Calculated properties

| Formula | Symmetry | Theory | Result | experiment |
|---|---|---|---|---|
| rock salt CaSe | - | r2SCAN | aggregate Young's modulus 88.2 GPa; elastic constant C12 20.1 GPa; elastic constant C13 20.1 GPa; elastic constant C44 29.9 GPa; elastic constant C66 29.9 GPa | - |
| marcasite-type FeSe2 | Pnnm, No. 58 | r2SCAN | aggregate Young's modulus 241 GPa; isotropic Poisson's ratio 0.179; elastic constant C12 42.0 GPa; elastic constant C13 81.2 GPa; elastic constant C33 245 GPa; elastic constant C44 79.1 GPa | - |
| CaTi2O4-type MgCr2O4 | - | r2SCAN | aggregate Young's modulus 271 GPa; elastic constant C11 398 GPa; elastic constant C12 123 GPa; elastic constant C13 78.0 GPa; elastic constant C44 133 GPa | - |
| cubic EuTiO3 | - | r2SCAN | aggregate Young's modulus 285 GPa; elastic constant C11 363 GPa; elastic constant C33 363 GPa; elastic constant C44 106 GPa; elastic constant C66 106 GPa | Young's modulus 280 GPa (from the resonant ultrasound elastic moduli of Li et al.), C11 307.2 GPa (cubic perovskite, single crystal, 288 K, resonant ultrasound spectroscopy), C44 116.3 GPa (cubic perovskite, single crystal, 288 K, resonant ultrasound spectroscopy) |
| AlB2-type ScB2 | P6/mmm | r2SCAN | aggregate Young's modulus 454 GPa; elastic constant C11 512 GPa; elastic constant C12 46.5 GPa; elastic constant C13 64.2 GPa; elastic constant C33 398 GPa; elastic constant C44 188 GPa | Young's modulus 480 GPa (experiment quoted from Levchenko et al.) |
| rock salt CaO | Fm-3m, No. 225 | r2SCAN | aggregate Young's modulus 199 GPa; isotropic Poisson's ratio 0.215; elastic constant C11 231 GPa; elastic constant C12 59.5 GPa; elastic constant C13 59.5 GPa; elastic constant C33 231 GPa | Young's modulus 181 GPa (polycrystal, 273 K), Poisson's ratio 0.21 (polycrystal, 298 K), C11 224 GPa (cubic), C12 57.7 GPa (lime, single crystal, 298 K) |
| Ti3SiC2 | P63/mmc | r2SCAN | aggregate Young's modulus 353 GPa; elastic constant C11 382 GPa; elastic constant C12 90.7 GPa; elastic constant C13 104 GPa; elastic constant C33 372 GPa; elastic constant C44 157 GPa | Young's modulus 320 GPa (approximate value) |